Simulation summary

InAlS2 in Cm by r2SCAN → volume per atom 24.8 Å^3/atom
SrIrGaO6 in P312, trigonal by r2SCAN → volume per atom 13.8 Å^3/atom
L10 FePt, under 8 GPa by PET-OMat-S (machine-learned potential) → volume per atom 12.7 Å^3/atom; vs experiment: FePt (P4/mmm) at ambient pressure: volume = 13.80 Å³/atom (diffraction)
sigma-Ta2Al in P42/mnm, tetragonal, ε_biax = +1.2% in the (110) plane by r2SCAN → volume per atom 17.3 Å^3/atom
La2PbI2 in R-3m, rhombohedral by HSE06+D3 → volume per atom 40.9 Å^3/atom
Sb3As5O14 in P-1 by SevenNet-l3i5+D3(BJ) (machine-learned potential) → volume per atom 13.4 Å^3/atom
Sc9Al3N2 in P-3m1, trigonal, under 12 GPa by r2SCAN → volume per atom 16.7 Å^3/atom
Pb2CdSSe2 in I4mm, tetragonal, ε_biax = -0.8% in the (001) plane by PBEsol → volume per atom 25.2 Å^3/atom
Y6Cu6InGe2 in C2/m, monoclinic, under 5 GPa by PET-OMat-S (machine-learned potential) → volume per atom 19.0 Å^3/atom
SrSc2HfO6 in P-6m2, hexagonal by r2SCAN → volume per atom 14.2 Å^3/atom
USSe in Pnma, +0.5% uniaxial strain along [100] by rVV10 → volume per atom 22.8 Å^3/atom
Y2AsTe in R-3m, rhombohedral by LDA → volume per atom 25.4 Å^3/atom
Cr4VN3 in P63/mmc, hexagonal by r2SCAN (remark: doubtful) → volume per atom 10.5 Å^3/atom
Pd2InPb3 in Fmm2 by HSE06 → volume per atom 22.7 Å^3/atom
Ir2Pb5 in C2/c, monoclinic by HSE12s → volume per atom 24.2 Å^3/atom
HfRh5 in Cmmm by r2SCAN → volume per atom 14.6 Å^3/atom
Mg4Sc5Ni in P4/mmm, +1% uniaxial strain along [001] by r2SCAN → volume per atom 21.9 Å^3/atom
K4NiPdS4 in C2/m, monoclinic, ε_biax = -2.4% in the (001) plane by r2SCAN → volume per atom 22.7 Å^3/atom
VNi5As in P4/mmm, tetragonal by HSE06 (remark: doubtful) → volume per atom 12.1 Å^3/atom
Cs4ZnCdSb2H2 in Pm, monoclinic, -0.5% uniaxial deformation along [001] by HSE06 → volume per atom 38.0 Å^3/atom
Sc2Ti2Ni7Pd5 in I-42m, -1.5% biaxial strain in the (001) plane by PBEsol → volume per atom 12.9 Å^3/atom
PdB2SiO6 in R-3, rhombohedral by r2SCAN → volume per atom 8.8 Å^3/atom
MnCu4Cd5 in P4/mmm, tetragonal by LDA → volume per atom 14.9 Å^3/atom
HfAgCuAl in F-43m by PET-OMat-S (machine-learned potential) → volume per atom 16.5 Å^3/atom
Y5Ge3 in P63/mcm by r2SCAN → volume per atom 25.1 Å^3/atom
In4TeS3 in C2/m, Cm order with 0% unlike pairs by r2SCAN → volume per atom 26.9 Å^3/atom
FeBi2F8 in C2/m, +1% biaxial strain in the (001) plane by PBEsol → volume per atom 14.6 Å^3/atom
C2H18CdN2O12S2 in P-1, at 1 GPa by rVV10 → volume per atom 8.8 Å^3/atom; vs experiment: C2H18CdN2O12S2 (P-1) at ambient pressure: volume = 9.09 Å³/atom (293 K, diffraction)
Sc2Au2In3 in C2/m, monoclinic by r2SCAN → volume per atom 21.9 Å^3/atom
C8H12N4 in P-1 by r2SCAN+D3(BJ) (remark: doubtful) → volume per atom 9.3 Å^3/atom; vs experiment: volume = 9.86 Å³/atom (183 K, diffraction)
Ca2CrP3 in P-1, triclinic, ε_biax = -2% in the (001) plane by r2SCAN → volume per atom 19.9 Å^3/atom
In5N2Sb3 in Immm, orthorhombic by PBEsol (remark: doubtful: the cells may differ in a second way, such as a distortion that only some of them made, so their differences needn't come from the stated change) → volume per atom 21.7 Å^3/atom